Calculated properties

We ran MACE-MPA-0 (machine-learned potential) on VPtSi in F4̄3m and found that its polycrystalline longitudinal sound velocity is 5.099 km/s, its polycrystalline transverse sound velocity is 2.103 km/s and its Debye characteristic temperature from elastic data is 280.4 K.
We ran SevenNet-l3i5 (machine-learned potential) on NbMnCoIn in F4̄3m and found that its polycrystalline longitudinal sound velocity is 4.451 km/s, its polycrystalline transverse sound velocity is 1.706 km/s and its Debye characteristic temperature from elastic data is 234.9 K.
When Na₂PtH₆ in Fm3̄m is calculated with MACE-MPA-0 (machine-learned potential), the polycrystalline longitudinal sound velocity is 3.823 km/s, the polycrystalline transverse sound velocity is 2.169 km/s and the Debye characteristic temperature from elastic data is 322.3 K.
We ran SevenNet-0 (machine-learned potential) on B1 BaSe and found that its polycrystalline longitudinal sound velocity is 3.707 km/s, its polycrystalline transverse sound velocity is 2.020 km/s and its Debye characteristic temperature from elastic data is 201.6 K.
We ran SevenNet-0 (machine-learned potential) on beta-HgS in F4̄3m and found that its polycrystalline longitudinal sound velocity is 2.809 km/s, its polycrystalline transverse sound velocity is 1.083 km/s and its Debye characteristic temperature from elastic data is 121.7 K. Experiment gives HgS (cinnabar, P3121) a longitudinal speed of sound of 2.4 km/s and a transverse speed of sound of 1.27 km/s. Experiment gives HgS (phase not stated) a Debye temperature of 152 K (calorimetric, extrapolated to 0 K).
We ran PBEsol on Pt in Fm3̄m (remark: doubtful) and found that its polycrystalline longitudinal sound velocity is 4.211 km/s. As measured, it has a longitudinal speed of sound of 4.08 km/s (polycrystal).
When Co₂P in Fm3̄m is calculated with MACE-MPA-0 (machine-learned potential), the polycrystalline longitudinal sound velocity is 6.862 km/s, the polycrystalline transverse sound velocity is 3.723 km/s and the Debye characteristic temperature from elastic data is 550.2 K.
We ran PBE on Ti2Sn3O10 in P42/mnm and found that its polycrystalline longitudinal sound velocity is 7.357 km/s, its polycrystalline transverse sound velocity is 4.027 km/s and its Debye characteristic temperature from elastic data is 587.0 K.
When Fe₃GaN in Pm3̄m is calculated with MACE-MPA-0 (machine-learned potential), the polycrystalline longitudinal sound velocity is 5.863 km/s, the polycrystalline transverse sound velocity is 3.019 km/s and the Debye characteristic temperature from elastic data is 458.1 K.
We ran CHGNet 0.3.0 (machine-learned potential) on cubic BaZrO3 in Pm-3m and found that its polycrystalline longitudinal sound velocity is 6.362 km/s, its polycrystalline transverse sound velocity is 3.404 km/s and its Debye characteristic temperature from elastic data is 454.9 K. Measurements on it find a Debye temperature of 544 K (from elastic constants, ultrasonic pulse echo).
We ran PET-MAD-S 1.6 (machine-learned potential) on ZrN in Fm-3m (on the lattice of InN) and found that its polycrystalline longitudinal sound velocity is 7.226 km/s, its polycrystalline transverse sound velocity is 4.231 km/s and its Debye characteristic temperature from elastic data is 600.3 K. Measurements on unstrained ZrN (B1, Fm-3m) find a Debye temperature of 515 K (calorimetric, computed per mole of metal atoms, not per mole of all atoms, low-temperature specific heat).
When Mg2Si in Fm-3m is calculated with PBEsol, the polycrystalline longitudinal sound velocity is 7.670 km/s, the polycrystalline transverse sound velocity is 4.799 km/s and the Debye characteristic temperature from elastic data is 569.7 K. In the lab, it shows a Debye temperature of 578 K (from elastic constants, from measured elastic constants).
When half-Heusler YPdBi in F-43m is calculated with PET-MAD-S 1.6 (machine-learned potential), the polycrystalline longitudinal sound velocity is 3.859 km/s, the polycrystalline transverse sound velocity is 2.028 km/s and the Debye characteristic temperature from elastic data is 231.3 K.
We ran rVV10 on zinc-blende BP in F4̄3m and found that its polycrystalline longitudinal sound velocity is 11.33 km/s, its polycrystalline transverse sound velocity is 7.442 km/s and its Debye characteristic temperature from elastic data is 1061 K. In experiments on it, the Debye temperature is 982 K.
We ran RPBE+D3 on inverse perovskite Ca₃PbO (at 1 GPa) (remark: doubtful) and found that its polycrystalline longitudinal sound velocity is 4.498 km/s, its polycrystalline transverse sound velocity is 2.787 km/s and its Debye characteristic temperature from elastic data is 320.9 K.
We ran PET-OMat-S (machine-learned potential) on W₃Ni in Pm3̄m and found that its polycrystalline longitudinal sound velocity is 4.638 km/s, its polycrystalline transverse sound velocity is 1.923 km/s and its Debye characteristic temperature from elastic data is 263.4 K.
When CsCl-type MgSc is calculated with CHGNet 0.3.0 (machine-learned potential), the polycrystalline longitudinal sound velocity is 4.066 km/s, the polycrystalline transverse sound velocity is 1.695 km/s and the Debye characteristic temperature from elastic data is 201.0 K.
When cubic Li₂S is calculated with PET-OMat-S+D3(BJ) (machine-learned potential), the polycrystalline longitudinal sound velocity is 7.328 km/s, the polycrystalline transverse sound velocity is 4.529 km/s and the Debye characteristic temperature from elastic data is 612.4 K.
When V6FeAu in Pm-3 is calculated with SevenNet-l3i5 (machine-learned potential), the polycrystalline longitudinal sound velocity is 5.333 km/s, the polycrystalline transverse sound velocity is 2.433 km/s and the Debye characteristic temperature from elastic data is 342.4 K.
When Sr₃AsBi in Pm3̄m is calculated with PBE+D3(BJ), the polycrystalline longitudinal sound velocity is 3.566 km/s, the polycrystalline transverse sound velocity is 2.138 km/s and the Debye characteristic temperature from elastic data is 206.5 K.
When wurtzite AgBr in P63mc is calculated with PBEsol (remark: doubtful), the polycrystalline longitudinal sound velocity is 2.781 km/s. Experiment gives AgBr (Fm-3m) a longitudinal speed of sound of 2.9 km/s.
We ran PET-OMat-S (machine-learned potential) on CsCl-type ZnLa in Pm-3m and found that its polycrystalline longitudinal sound velocity is 3.247 km/s, its polycrystalline transverse sound velocity is 1.665 km/s and its Debye characteristic temperature from elastic data is 186.1 K.
When ordered AlAs₀.₅Sb₀.₅ in Pmm2 is calculated with PBEsol, the polycrystalline longitudinal sound velocity is 5.135 km/s, the polycrystalline transverse sound velocity is 2.874 km/s and the Debye characteristic temperature from elastic data is 322.0 K.
When spinel Sc₂ZnO₄ is calculated with rigid-ion Morse (force field), the polycrystalline longitudinal sound velocity is 7.821 km/s, the polycrystalline transverse sound velocity is 4.154 km/s and the Debye characteristic temperature from elastic data is 606.3 K.
We ran PET-MAD-S 1.6 (machine-learned potential) on YPdIn in F-43m and found that its polycrystalline longitudinal sound velocity is 3.760 km/s, its polycrystalline transverse sound velocity is 1.573 km/s and its Debye characteristic temperature from elastic data is 182.3 K.
We ran PET-OMAD-S (machine-learned potential) on ordered GaSb₀.₂₅P₀.₇₅ in P4̄3m (lattice parameters set to Al₄SbP₃ values) and found that its polycrystalline longitudinal sound velocity is 5.071 km/s, its polycrystalline transverse sound velocity is 2.960 km/s and its Debye characteristic temperature from elastic data is 346.8 K.
When Ba₆SnPbO₂ in Fm3̄m is calculated with PBE, the polycrystalline longitudinal sound velocity is 3.473 km/s, the polycrystalline transverse sound velocity is 2.103 km/s and the Debye characteristic temperature from elastic data is 213.7 K.
We ran MACE-MPA-0 (machine-learned potential) on SrBaZr₂O₆ in Fm3̄m and found that its polycrystalline longitudinal sound velocity is 6.968 km/s, its polycrystalline transverse sound velocity is 3.958 km/s and its Debye characteristic temperature from elastic data is 530.0 K.
When Re₃SnC in Pm3̄m is calculated with PET-OMat-S (machine-learned potential), the polycrystalline longitudinal sound velocity is 4.791 km/s, the polycrystalline transverse sound velocity is 2.051 km/s and the Debye characteristic temperature from elastic data is 283.7 K.
When double perovskite Cs₂AgInBr₆ in Fm3̄m is calculated with PBEsol, the polycrystalline longitudinal sound velocity is 2.962 km/s, the polycrystalline transverse sound velocity is 1.488 km/s and the Debye characteristic temperature from elastic data is 155.7 K.
When BaSnO3 in Pm-3m (on the lattice of BaFeO3) is calculated with PET-OMat-S (machine-learned potential), the polycrystalline longitudinal sound velocity is 7.096 km/s, the polycrystalline transverse sound velocity is 3.941 km/s and the Debye characteristic temperature from elastic data is 554.9 K. As measured, unstrained BaSnO3 (cubic, Pm-3m) has a longitudinal speed of sound of 6373 m/s, or 6.373 km/s (ceramic, about 95% dense, ultrasonic pulse-echo), a transverse speed of sound of 3333 m/s, or 3.333 km/s (single crystal, 298 K) and a Debye temperature of 522 K (ceramic, from elastic constants).
When HfNiGe in F4̄3m is calculated with PET-OMat-S (machine-learned potential), the polycrystalline longitudinal sound velocity is 4.970 km/s, the polycrystalline transverse sound velocity is 2.862 km/s and the Debye characteristic temperature from elastic data is 370.6 K.